DFT results

DFT-PBEsol gives CrAu5 (P2/m) (remark: not the ground state; doubtful: it relaxed to a cell whose proportions differ from the given one's by over 8%) a mean atomic volume of 16.6 Å³ per atom.

optPBE-vdW gives In3GaAl2N6 (P3m1) a mean atomic volume of 13.6 Å³ per atom.

rMS-RPBEl gives MgPb2Sn2Se5 (R3m) a mean atomic volume of 27.2 Å³ per atom.

hybrid DFT (HSE06) predicts that AlB2-type niobium diboride has a mean atomic volume of 9.1 Å³ per atom.

MACE-MPA-0+D3(BJ) (machine-learned potential) gives SrAgAsO4 (Cmcm) a mean atomic volume of 15.4 Å³ per atom.

hybrid DFT (HSE06) predicts that MoPd3 (Pmmn) has a mean atomic volume of 14.7 Å³ per atom.

MACE-MPA-0 (machine-learned potential) gives Cd4SnTe5 (R-3m) a mean atomic volume of 29.6 Å³ per atom.

optB86b-vdW gives MgTi2Sn (P4/mmm) a mean atomic volume of 18.5 Å³ per atom.

DFT (LDA) predicts that Ga4Sn2TeS (I-4) has a mean atomic volume of 26.1 Å³ per atom.

rVV10 gives C5N4 (R3c) (at 1 GPa) a mean atomic volume of 13.1 Å³ per atom.

DFT-PBEsol predicts that cubic calcium difluoride (+0.75% uniaxial strain along [110]) has a mean atomic volume of 13.3 Å³ per atom. In experiments on unstrained CaF2 (Fm-3m), the volume is 13.50 Å³/atom (100 K, diffraction).

SevenNet-l3i5 (machine-learned potential) predicts that ScIr2Ga (Fm-3m) has a mean atomic volume of 15.4 Å³ per atom.